{"formula": "Sb", "sg": "Pm-3m", "xc": "GGA-PBEsol", "mean atomic volume [Å³ per atom]": 28.8, "expt.": "volume 31.55 Å³/atom (diffraction)"}